Simulation summary

With GGA-PBE, we obtain for a (001)-oriented CsNbRh5As2 surface (space group P4/mmm) a surface energy per unit area of 0.23 J/m².

With our DFT code (r²SCAN), we obtain for ZnTe:Li ([Li] = 10^20.3 cm⁻³, growth temperature 1000 °C, anion share 0.25) (remark: in holes, at the solubility limit) a log10 doping limit (cm⁻³) of 19.57.

Calculations on EuScSb (space group I4/mmm) with r²SCAN yield a largest local moment of 6.98 Bohr magnetons, a magnetization of 1.10 T, an absolute DOS spin polarization at E_F of 75 % and an energy of the lowest non-ferromagnetic order relative to the ferromagnetic state of 16 meV per magnetic atom.

Calculations on Cu4AuSc5O10 (space group R-3m) with DD-RSH-CAM yield a calculated fundamental gap at the DD-RSH-CAM level of 3.99 eV.

Calculations on MgZn2CdSe4 on Ga3InAs4 at +0.4% strain, cation first with our DFT code (r²SCAN) (remark: positive if it keeps its carrier in the second material) yield a valence band offset (VBO) of 1.34 eV and a conduction band offset (CBO) of 0.0352 eV.

Calculations on a (10-11)-oriented La2YRh2 surface (space group R-3) with r²SCAN+rVV10 yield a surface energy per unit area of 0.98 J/m².

Calculations on Be3Te2I2 (space group P-4m2) with r²SCAN+rVV10 yield a cell volume per atom of 26.4 Å^3/atom.

With HSE, we obtain for niobium dioxide bromide (space group P21/m) a calculated E_gap of 2.75 eV.

With GGA-PBE, we obtain for the (111) surface of Li2BaLaGe3 (space group Cmcm) a work function φ of 2.81 eV.

Calculations on LiIrSe2 (space group P63/mmc) with HSE yield a calculated E_gap of 1.39 eV.

With r²SCAN, we obtain for YTh3N5 (space group P3m1) a net magnetic moment μ of 0.00 Bohr magnetons per atom.

With GGA-PBE, we obtain for Nb5As4 (space group I4/m) a mass density of 7.44 g/cc, an energy above the convex hull of competing phases of 14 meV/atom, an E_coh of 5.83 eV/atom and a DOS(E_F) of 0.38 per eV per atom.

Calculations on Si: the Si(001) surface with 1 C, 2 Ge and 1 H added, structure 87b69d with r²SCAN yield an energy difference ΔE with respect to the starting configuration of -0.51 eV.

Calculations on NdNi2Sn2 (space group P4/nmm) with r²SCAN yield a cell volume per atom of 19.7 Å^3/atom. As measured, NdNi2Sn2 (I4/mmm) has a volume of 19.69 Å³/atom (diffraction).

Calculations on gallium antimonate (space group P-421m) with optB86b-vdW yield a calculated E_gap of 0.90 eV.

With r²SCAN, we obtain for the (001) surface of LuYO2Cl2 (space group P4mm) a surface energy per unit area of 0.16 J/m².

Calculations on Mg4HgCl10 (space group R-3m) with r²SCAN+rVV10 yield a ΔE_f of -1.94 eV/atom.

With GGA-PBE, we obtain for BaSb2 (space group Cmcm) a cell volume per atom of 35.5 Å^3/atom. As measured, BaSb2 (P21/m) has a volume of 35.13 Å³/atom (diffraction).

With r²SCAN, we obtain for MnNiZn (space group I4mm) a ΔE_f of -0.21 eV/atom.

With RPBE, we obtain for a (31-1)-oriented W4TcP5 surface (space group C2) (remark: on the W4Tc side of (31−1), nearest to P and W) an activation barrier E_a for dissociating gaseous N2 on the surface, calculated with the RPBE functional of 1.25 eV.

With VASP (PBE-D3), we obtain for the SiO2 molecular sieve with the ATO structure at 6 bar and 207 K (10% Kr in Ar, desorption at 0.02 bar) a deliverable capacity of 0.000 mmol/g.

With r²SCAN+rVV10, we obtain for the (101) surface of LaRhP (space group I41md) a surface energy per unit area of 1.53 J/m².

With r²SCAN+rVV10, we obtain for BaInGaTe4 (space group P4/nbm) a calculated smallest valence-to-conduction band separation at the same k-point of 0.94 eV.

With r²SCAN+rVV10, we obtain for Ca3TlN (space group Pm-3m) a net magnetic moment μ of 0.00 Bohr magnetons per atom.